Simulation summary

Ti2InC MAX phase by linear response in r2SCAN -> electron-phonon coupling λ in r2SCAN 0.13
CdSnSeBr2 (Cmcm), gap: HSE06, wavelength: 589, thickness: 500 by r²SCAN -> calculated Kane energy of the transition across the least direct gap 0.07 eV
Rb2CO3 (P21/c) by r2SCAN+rVV10 -> volume 17.2 Å³/atom; vs experiment: volume 17.98 Å³/atom (diffraction)
lanthanum nickel germanide La3Ni4Ge2 (P-62m) by r²SCAN -> density 7.17 g/cm³, cohesive energy 4.79 eV/atom, states at Fermi level 0.75 per eV per atom
Pb2SBr2 (R-3m) by r2SCAN+rVV10 -> net magnetic moment 0.00 μB/atom
HfGeTe (P4/nmm), element: Te by PBEsol, harmonic -> root-mean-square displacement of Te along one axis at 298 K by PBEsol 0.068 Å
niobium molybdenum antimonide Nb4MoSb4 (I4/m) by r²SCAN -> spin polarisation of the current, negative for the minority spin 0.0 %, lowest plasma frequency of any direction 1.64 eV, highest plasma frequency of any direction 2.67 eV, resistivity times mean free path 31.0 10⁻¹⁶ Ω m², resistivity times mean free path, along the best axis 25.0 10⁻¹⁶ Ω m², resistivity times mean free path, along the worst axis 59.4 10⁻¹⁶ Ω m²
yttrium scandium sulfide YScS2 (R-3m) by r²SCAN -> phonon-limited resistivity at 300 K along the best direction in r2SCAN 29.98 μΩ cm, ratio of the highest to the lowest resistivity by direction in r2SCAN 1.06, phonon-limited resistivity at 77 K by Ziman's formula in r2SCAN 5.37 μΩ cm, rise of the phonon-limited resistivity with temperature at 300 K in r2SCAN 0.36 % per K, Drude lifetime of the electrons at 300 K in r2SCAN 4.0 fs, plasma energy in r2SCAN 6.28 eV